When rhombohedral MgCN2 (R-3m) (under biaxial strain of +2% in the (0001) plane) is calculated with GGA-PBEsol, the minimum optical phonon frequency ω_min at the Γ point (imaginary modes negative) is 247.5 cm-1, the relative permittivity εr (electronic contribution, averaged over directions) is 3.362, the zero-frequency electronic refractive index (directional average) is 1.833 and the birefringence n∥ − n⊥ relative to the optic axis is 0.546.
We ran rev-vdW-DF2 on orthorhombic gold aluminum sulfide AuAlS2 (Pccm) (remark: without LO-TO splitting) and found that its highest phonon wavenumber at q = 0 (without LO–TO splitting) is 496 cm-1.
When Cs4AuHCl2 (P2/m) (+1% uniaxial strain along [010]) is calculated with GGA-PBEsol (remark: without LO-TO splitting), the highest phonon wavenumber at q = 0 (without LO–TO splitting) is 413 cm-1.
When tetragonal Cu3AsS4 (I-42m) is calculated with r²SCAN (remark: without LO-TO splitting), the highest phonon wavenumber at q = 0 (without LO–TO splitting) is 331 cm-1.
We ran MS2 on trigonal Ca3SSe2 (P-3m1) (2 GPa) and found that its V/N is 24.3 Å³ per atom.
When beta-CdP2 (P43212) is calculated with PET-OMAD-S+D3(BJ) (machine-learned potential), the V/N is 22.1 Å³ per atom. When it is measured, the volume is 23.04 Å³/atom (diffraction).
When orthorhombic Ag8CuNi intermetallic (Cmmm) is calculated with HSE, the formation enthalpy is 0.09 eV per atom.
We ran r²SCAN+D3(BJ) on trigonal Na2TeI6 (P-31m) (same cell size and shape as Ag2TeI6) and found that its minimum optical phonon frequency ω_min at the Γ point (imaginary modes negative) is 27.08 cm-1.
When tetragonal TaIrRhIn intermetallic (I-4m2) is calculated with HSE, the calculated band gap is 0.00 eV.
We ran HSE on monoclinic Nb8NiRu3 intermetallic (C2/m) and found that its formation enthalpy is -0.20 eV per atom.
When orthorhombic strontium cadmium oxide SrCd2O3 (Immm) is calculated with MACE-MPA-0+D3(BJ) (machine-learned potential) (remark: without LO-TO splitting), the highest phonon wavenumber at q = 0 (without LO–TO splitting) is 509 cm-1.
When tetragonal sodium zinc aluminum sulfide NaZn2AlS4 (I-42m) is calculated with GGA-PBEsol, the V/N is 20.8 Å³ per atom.
We ran LDA on orthorhombic gallium oxide Ga2O3 (Pnnm) and found that its calculated Eg (direct) is 1.466 eV. As measured, Ga2O3 (β, C2/m) has a smallest direct gap of 4.9 eV (ARPES).
When Mg3Cu3Ge (R-3m) is calculated with mBEEF, the formation enthalpy is -0.04 eV per atom.
When rutile VO2 (10 GPa) is calculated with PBEsol+DMFT, the calculated band gap is 0.00 eV. When VO2 (monoclinic M1, P21/c) at ambient pressure is measured, the band gap is 0.6 eV.
When tetragonal scandium nickel silicide ScNi2Si2 (I4/mmm) is calculated with GGA-PBEsol, the V/N is 13.6 Å³ per atom.